Calculated properties

## hafnium orthosilicate (Cmmm, no. 65), (001)-plane biaxial strain: -2%
PET-OMAD-S (machine-learned potential) results
cell volume per atom: 9.8 A^3/atom
experimental value: unstrained HfSiO4 (I41/amd): volume = 10.73 Å³/atom (diffraction)

## Ag4CuAuIn2 (Pmm2, no. 25)
WC results
electronic density of states near the Fermi level (within about 0.2 eV): 0.318 states/eV per atom

## wurtzite aluminum nitride, sheared by +2.25% between the [0001] and [1-100] axes
DFT (PBEsol) results
lowest ω_opt(Γ) (< 0 if imaginary): 235.3 cm⁻¹
average high-frequency dielectric constant: 4.567
n_avg (long-wavelength limit, mean over directions): 2.137
experimental value: unstrained AlN (P63mc): electronic permittivity = 4.6, refractive index = 2.15 (at 413.3 nm)

## HfZr4VN6 (Pm, no. 6)
r2SCAN meta-GGA results
remark: doubtful: it includes the strain energy of another functional's geometry
formation energy per atom: -1.82 eV per atom

## MgZnGaAl3O8 (R3m), +1.6% biaxial strain in the (0001) plane
DFT (PBEsol) results
hole effective mass (harmonic mean over directions): 2.005 mₑ
E_strained − E_unstrained: 5.775 meV/atom
⟨σ∥⟩ (tension positive): 6.130 GPa

## beta-NaFeO2-type zinc germanium nitride, (001)-plane biaxial strain: +1.5%
PBE+D3+U results
calculated bandgap: 2.09 eV
experimental value: unstrained ZnGeN2 (beta-NaFeO2-type orthorhombic, Pna21): band gap = 3.4 eV (powder, UV-vis diffuse reflectance)

## wurtzite indium(III) phosphide, +1.5% [0001] uniaxial strain
GW (G₀W₀@LDA) results
calculated lowest direct band-gap energy E_dir: 0.918 eV
experimental value: InP (P63mc): band gap = 1.42 eV (nanostructure, 300 K, photoluminescence)

## wurtzite boron arsenide (P63mc, no. 186)
DFT (PBEsol) results
cell volume per atom: 13.6 A^3/atom
experimental value: BAs (F-43m): volume = 13.63 Å³/atom (diffraction)

## α-tin (Fd-3m, no. 227)
r2SCAN meta-GGA results
electronic density of states near the Fermi level (within about 0.2 eV): 0.030 states/eV per atom
Voigt–Reuss–Hill shear modulus: 25.27 GPa
Young's modulus (Voigt–Reuss–Hill average): 63.33 GPa
second-order elastic constant C11: 66.56 GPa
second-order elastic constant C12: 30.87 GPa
second-order elastic constant C44: 31.90 GPa
experimental value: C11 = 69 GPa (inelastic neutron scattering), C12 = 29.3 GPa (gray tin, 300 K), C44 = 36.2 GPa (gray tin, 300 K); Sn (tetragonal, I41/amd): shear modulus = 20.4 GPa (polycrystal), Young's modulus = 49.9 GPa

## B2AlAsSb2 (P3m1, no. 156)
r2SCAN meta-GGA results
second-order elastic constant C13: 34.21 GPa
second-order elastic constant C33: 213.3 GPa
second-order elastic constant C44: 56.31 GPa

## GeBi3SbTe7 (P3m1, no. 156)
DFT-LDA results
remark: doubtful: the gap is so narrow that the bands may be inverted
effective mass of electrons: 0.11 mₑ

## CoNiSi2 (P4mm, no. 99)
DFT (PBEsol) results
electronic density of states near the Fermi level (within about 0.2 eV): 0.466 states/eV per atom
avg. Fermi velocity vF: 3.349 10⁵ m/s

## LaYTe3 (P3m1)
DFT (PBEsol) results
Debye characteristic temperature from elastic data: 134.6 K

## TiTaWCo9 (P3m1, no. 156)
r2SCAN meta-GGA results
a: 5.045 angstrom
lattice parameter c: 6.179 angstrom
density: 11.50 g/cm^3
mean distance to the closest neighbouring atom: 2.504 angstrom
d_min(Co–first shell): 2.498 angstrom
longest Co bond length in the first coordination shell: 2.546 angstrom

## wurtzite silicon carbide, wurtzite starting geometry
DFT-LDA results
calculated lowest direct band-gap energy E_dir: 3.890 eV
experimental value: SiC (cubic, F-43m): smallest direct gap = 6.0 eV (300 K)

## Ge2ZrTiO6 (P4mm, no. 99)
DFT (PBE) results
effective mass of electrons: 0.43 mₑ